DFT results

Calculations on ZnGeP2 (zinc germanium diphosphide) in P-4m2, no. 115 with HSE06 yield a calculated minimum vertical gap between the valence and conduction bands of 1.12 eV and a calculated band gap with SOC of 0.90 eV. When ZnGeP2 (I-42d) is measured, the band gap is 2.0 eV (single crystal, absorption edge and electroreflectance). When ZnGeP2 (phase not stated) is measured, the smallest direct gap is 2.46 eV (120 K, thermoreflectance).
With HSE06, we obtain for LiMgIrH6 in P-31c, no. 163 a calculated minimum vertical gap between the valence and conduction bands of 4.80 eV and a calculated band gap with SOC of 4.44 eV.
With HSE06, we obtain for Ag(BF4)F in P4/n, no. 85 a calculated minimum vertical gap between the valence and conduction bands of 2.90 eV.
With HSE06, we obtain for Y2CuFeO5 in Pmn21 a calculated minimum vertical gap between the valence and conduction bands of 2.27 eV, a density of 5.07 g/cm3 and an E_hull (compound itself excluded from the hull) of 16 meV per atom.
Calculations on Ca4SnBi4 in Pc, no. 7 with r²SCAN yield a calculated minimum vertical gap between the valence and conduction bands of 0.49 eV.
With HSE06, we obtain for Cu2O(NO3)F in Fdd2, no. 43 a calculated minimum vertical gap between the valence and conduction bands of 3.65 eV.
With r2SCAN+U, we obtain for Ca2V3O8 in C2/m, no. 12 a calculated minimum vertical gap between the valence and conduction bands of 1.19 eV.
With HSE06, we obtain for AsTeCl in F-43m, no. 216 a calculated minimum vertical gap between the valence and conduction bands of 1.83 eV.
Calculations on Li5CoO4 in P2/c with HSE06 yield a calculated minimum vertical gap between the valence and conduction bands of 3.93 eV.
Calculations on RbCl4F5 in I4/m, no. 87 with HSE06 yield a calculated minimum vertical gap between the valence and conduction bands of 4.21 eV.
Calculations on BaCaTc2O6 in R3, no. 146 with HSE06 yield a calculated minimum vertical gap between the valence and conduction bands of 2.76 eV.
With r²SCAN, we obtain for U7N12 in R-3, no. 148 a calculated minimum vertical gap between the valence and conduction bands of 0.23 eV.